NaAs (P4/mmm); PBEsol; density of states within about 0.2 eV of the Fermi level 0.294 states/eV per atom; mean Fermi velocity 11.08 10⁵ m/s
Cs2AgBiBr6 (P4/mmm), P4/mmm order with 67% unlike pairs; PBE; energy relative to the Fm-3m order 31.90 meV/atom
Ir₃Nb (Pm3̄m); r²SCAN; elastic constant C44 262.6 GPa; Poisson's ratio (Hill average) 0.236; longitudinal speed of sound in a polycrystal 5.813 km/s; transverse speed of sound in a polycrystal 3.417 km/s; elastic Debye temperature 458.4 K
perovskite-type Rh₃YB (Pm3̄m); r²SCAN; calculated band gap 0.00 eV; vs measured: band gap 0 eV (a metal, no gap)
tribarium tungstate (Ba₃WO₆) (R3̄); PBEsol; mean electron effective mass 1.01 m_e
Sn₂RbAsBr₂ (P6̄m2), at the lattice parameters of RbPb₂AsBr₂; r²SCAN; bulk modulus 25 GPa
MnIn₂Pd₃O₈ (P1̄); PBE+U; volume 12.2 Å³/atom
tetragonal rutile tin dioxide; PBE (remark: doubtful); lowest optical phonon at the zone centre (negative if imaginary) 101.2 cm⁻¹